Computed values

crystal; experimental value; theory; result
CsCl-type HfRu; a = 3.225 Å (diffraction); HSE06+D3; lattice constant a 3.190 Å
tetragonal spinel LiZnNbO4; -; BLYP; formation energy -2.39 eV/atom